First-principles data

- FeAs$_2$ (iron diarsenide) in Pnnm: r²SCAN volume per atom 15.0 Å^3/atom; vs measured: volume 15.24 Å³/atom (diffraction)
- Sb$_2$O$_5$ (antimonic oxide) in Fdd2, biaxial ε$_∥$ = +1%, (001) plane: HSE computed VBM–CBM gap 2.61 eV; vs measured: Sb2O5 (phase not stated): band gap 3.0 eV (anodic passive film on the metal)
- RhPb2 in I4/mcm: HSE N(E) within ~0.2 eV of E$_F$ 0.398 states/eV per atom
- RhPt$_2$Zn in Cmmm, biaxial ε$_∥$ = -3%, (001) plane: r²SCAN softest optical mode frequency at q = 0 (negative if unstable) 73.23 cm^-1